First-principles data

## B1 HfC, (0 0 1) slab, 13.8 Å thick layer
DFT-PBEsol results
work function: 4.13 eV
lab value: HfC (Fm-3m): work function = 4.63 eV

## MgPb, (100) slab, around 11 Å in thickness, indices relative to the ordered structure's axes, outermost Mg exchanged for Zn
DFT (LDA) results
work function: 4.28 eV

## 4H-Ag (space group P63/mmc), (0001) surface, 16.7 Å film
DFT-PBE results
work function: 4.39 eV
lab value: Ag (phase not stated): work function = 4.26 eV (polycrystal, not well substantiated, photoelectric)

## rock-salt SnSe (space group No. 225), (1 1 0) slab, 10.6 Å thick layer
DFT-HSE06 results
work function: 4.16 eV
lab value: SnSe (Pnma): work function = 3.9 eV